{"formula": "tetragonal V2MnF6", "sg": "P4_2/mnm", "xc": "r²SCAN+U", "bulk modulus [GPa]": 103}
{"formula": "YPt7Al4", "sg": "I4/mmm", "case": "compare: mixture", "xc": "LDA against the same mixture relaxed again", "energy in LDA above the mixture of its competing phases [meV per atom]": 47}
{"formula": "Ta3P", "sg": "P42/n", "xc": "r²SCAN", "theoretical band gap [eV]": 0.00}
{"formula": "hexagonal NaK2Sb", "sg": "P6_3/mmc", "xc": "HSEsol", "theoretical least direct gap [eV]": 0.97, "density [g/cm³]": 2.53}
{"formula": "rhombohedral VCrO3", "sg": "R32", "xc": "r²SCAN+U", "formation energy [eV per atom]": -2.43}
{"formula": "monoclinic Mn8Nb3Zr", "sg": "Cm", "case": "(101)-oriented surface", "xc": "r²SCAN", "surface energy [J/m²]": 2.32}
{"formula": "hexagonal Al2MnScSi2", "sg": "P6_3/mmc", "xc": "r²SCAN", "density [g/cm³]": 3.98, "energy above competing phases [meV/atom]": 20, "cohesive energy [eV/atom]": 4.41, "states at Fermi level [per eV per atom]": 0.25}
{"formula": "AgCuHgSiS4", "sg": "I-4", "xc": "the RPA on the volume (on r²SCAN's orbitals)", "volume by the RPA [Å³ per atom]": 20.69}
{"formula": "hexagonal Nb3YO6", "sg": "P-62m", "xc": "r²SCAN, harmonic", "lowest optical phonon at Γ (negative if imaginary) by r2SCAN [cm⁻¹]": 164, "highest phonon at Γ without the LO shift by r2SCAN [cm⁻¹]": 664, "lowest phonon among the waves that double the cell (negative if imaginary) by r2SCAN [cm⁻¹]": 66, "most imaginary phonon (negative, or 0 if there is none) by r2SCAN [cm⁻¹]": 0, "top of the phonon spectrum by r2SCAN [cm⁻¹]": 723, "mean phonon frequency by r2SCAN [cm⁻¹]": 390}
{"formula": "ZnGaSi2P4", "sg": "P1", "xc": "r²SCAN+rVV10", "density [g/cm³]": 3.39, "energy above competing phases [meV/atom]": 22, "cohesive energy [eV/atom]": 3.91}
{"formula": "tetragonal Pd2Ni", "sg": "I4/mmm", "case": "(105)-oriented surface", "xc": "r²SCAN", "work function [eV]": 4.70}
{"formula": "monoclinic KSiC11NF6", "sg": "Pm", "xc": "r²SCAN+rVV10", "theoretical band gap [eV]": 0.42}
{"formula": "hexagonal Mo2SiO5", "sg": "P6_3/mmc", "xc": "r²SCAN", "density [g/cm³]": 5.83, "energy above competing phases [meV/atom]": 415, "cohesive energy [eV/atom]": 5.67, "states at Fermi level [per eV per atom]": 0.31}
{"formula": "tetragonal CuPd4Ni4", "sg": "I4/mmm", "xc": "GGA-PBEsol", "shear modulus [GPa]": 74, "Young's modulus [GPa]": 199}
{"formula": "monoclinic NiCo3Y4", "sg": "Cc", "xc": "r²SCAN", "lead of the best altermagnetic order over the best other [meV per magnetic atom]": 0.0}
{"formula": "orthorhombic Sb2S3", "sg": "Pnma", "case": "light: 638, lifetime: 1, gap: HSE06, bands: semilocal", "xc": "a photovoltaic cell's simulation (drift-diffusion, with HSE06's gap and AMSET on r²SCAN's bands)", "cell efficiency under the laser at 638 nm [%]": 48.2, "open-circuit voltage under the laser at 638 nm [V]": 1.17, "short-circuit current per watt under the laser at 638 nm [mA/W]": 508, "fill factor under the laser at 638 nm [%]": 82}
{"formula": "monoclinic TeO2", "sg": "P2_1/m", "case": "spin polarisation off", "xc": "r²SCAN+rVV10", "density [g/cm³]": 5.71, "cohesive energy [eV/atom]": 3.76, "experiment": "TeO2 (P41212): cohesive energy = 3.57 eV per atom (heats of formation); TeO2 (paratellurite, P41212): density = 5.99 g/cm³ (298 K)"}
{"formula": "Na4Fe2Mo3O14", "sg": "R3m", "xc": "r²SCAN+U", "density [g/cm³]": 3.79, "energy above competing phases [meV/atom]": 51}
{"formula": "tetragonal PbMgBa", "sg": "P4/nmm", "case": "(001)-oriented surface", "xc": "r²SCAN", "work function [eV]": 1.72}
{"formula": "tetragonal Co2Mn2C", "sg": "P4/mmm", "xc": "r²SCAN", "density [g/cm³]": 6.98, "energy above competing phases [meV/atom]": 212, "cohesive energy [eV/atom]": 4.64, "states at Fermi level [per eV per atom]": 0.64}
{"formula": "CrVTe4", "sg": "Pnma", "xc": "r²SCAN+rVV10", "largest atomic moment [μB]": 3.20, "magnetisation [T]": 0.00, "lead of parallel spins over the best other order [meV per magnetic atom]": -43}
{"formula": "cubic Ta3YN6", "sg": "Ia-3", "xc": "r²SCAN", "magnetic moment [μB per atom]": 0.00}
{"formula": "hexagonal WNiN2", "sg": "P6_3/mmc", "xc": "r²SCAN", "largest atomic moment [μB]": 1.37, "magnetisation [T]": 0.00, "lead of parallel spins over the best other order [meV per magnetic atom]": -93}
{"formula": "CaMgGe2", "sg": "P21/c", "xc": "r²SCAN", "magnetic moment [μB per atom]": 0.00}
{"formula": "monoclinic InWCa3As5", "sg": "Pm", "xc": "r²SCAN", "volume [Å³ per atom]": 25.4}
{"formula": "cubic K2SiF6", "sg": "Fm-3m", "xc": "HSE", "theoretical band gap [eV]": 10.16, "experiment": "optical gap = 9.6 eV (powder, 7.3 K, exciton peak in synchrotron VUV luminescence excitation spectrum)"}
{"formula": "trigonal CuPd3Ni2", "sg": "P-3m1", "xc": "r²SCAN", "largest atomic moment [μB]": 1.06, "magnetisation [T]": 0.37, "size of the spin polarisation at Fermi level [%]": 58, "lead of parallel spins over the best other order [meV per magnetic atom]": 11}
{"formula": "Ca3IrO5", "sg": "C2/m", "xc": "r²SCAN", "density [g/cm³]": 5.11, "energy above competing phases [meV/atom]": 45, "cohesive energy [eV/atom]": 5.51}
{"formula": "PrEuTiO4", "sg": "Pca21", "xc": "r²SCAN+U", "formation energy [eV per atom]": -3.32}
{"formula": "cubic Ni3Co5", "sg": "Im-3m", "xc": "r²SCAN", "volume [Å³ per atom]": 10.9}
{"formula": "Rb2KZrSeClF4", "sg": "I4mm", "xc": "HSE", "theoretical band gap [eV]": 4.81}
{"formula": "tetragonal Zn4RuLa2", "sg": "P4/nmm", "xc": "r²SCAN", "formation energy [eV per atom]": -0.39}